First-principles data

Compound; Symmetry; Functional; Remark; Highest optical phonon frequency at Γ [cm^-1]; measured
GdFeO3; #62; DFT-PBEsol; without LO-TO splitting; 558; highest zone-centre phonon 640.5 cm⁻¹ (powder, 80 K, Raman)